Formula & Space group & Case & Functional & Remark & Result & lab value \\
\hline
rhombohedral ordered Ba0.5Sr0.5S & R-3m & gap: HSE06, wavelength: 589, thickness: 500 & an independent-particle absorption spectrum (r²SCAN, shifted to HSE06's gap) & - & Abbe number 16.3 & - \\
tetragonal Ti3Pd5 & P4/mmm & - & DFT-r2SCAN & - & magnetic moment 0.00 μB/atom & - \\
cubic Rh4Hg3Sn & Im-3m & - & linear response in PBEsol & - & electron-phonon coupling λ 0.10 & - \\
triclinic Na2Sr2PbO5 & P-1 & - & r²SCAN, at 300 K with vibrations & - & volume at 300 K with vibrations by r2SCAN 15.03 Å³ per atom & - \\
tetragonal RaMgBiSb & P4/nmm & - & r²SCAN+rVV10 & - & volume 34.9 Å³/atom & - \\
tetragonal Li4SrBi2Te & P4/mmm & - & r²SCAN+rVV10 & - & density 5.39 g/cm³; energy above competing phases 46 meV/atom; cohesive energy 2.88 eV/atom; states at Fermi level 0.05 per eV per atom & - \\
orthorhombic V2O5 (vanadium pentoxide) & Pnma & - & r²SCAN+rVV10 & - & volume 12.4 Å³/atom & V2O5 (Pmmn): volume 12.65 Å³/atom (diffraction) \\
BaSrTi2O6 & R3m & - & r²SCAN, of the electrons alone, at long wavelengths & - & refractive index 2.319; birefringence 0.071 & Ba0.5Sr0.5TiO3 (alloy, Pm-3m): refractive index 2.45 (film, at 470 nm, 298 K) \\
HgSnCl3 & C2/m & - & r²SCAN+rVV10 & - & magnetic moment 0.00 μB/atom & - \\
rhombohedral LiBa4Ta3O12 & R3m & - & DFT-PBEsol & - & magnetic moment 0.00 μB/atom & - \\
TiTaRu2 & Fm-3m & - & DFT-PBEsol & - & resistivity at 300 K of a square wire 8 nm wide 53.3 μΩ cm & - \\
BiCl2F & P21/m & - & DFT-HSE06 & - & computed band gap 3.98 eV & - \\
AlSi3As & Cc & - & r²SCAN+rVV10 with independent particles and r²SCAN+rVV10's gap, where absorption reaches 1 per μm & by direct transitions alone, 0.73 eV above the indirect gap & photon energy at which absorption reaches 1 per μm 1.49 eV & - \\
HfNBr & Pmmn & - & r²SCAN+D4 & - & electron effective mass 0.52 m_e & - \\
NaSbF6 & Fm-3m & - & the Bethe-Salpeter equation (on r²SCAN's bands) & - & binding energy of the lowest singlet exciton by the Bethe-Salpeter equation 3.688 eV; height of the first bright exciton above the lowest singlet 919 meV; total oscillator strength of the first bright exciton 2.65 per nm³; height of the lowest singlet exciton above the lowest triplet 389.5 meV & - \\
tetragonal NaIn2Sn & P4/mmm & - & DFT-PBEsol & - & logarithmic mean energy of the phonons that couple 7.3 meV; London penetration depth without defects 33 nm; coherence length without defects 435 nm; spread of the superconducting gap over the Fermi surface 30 %; product of λ and the phonons' mean square energy 54 meV² & - \\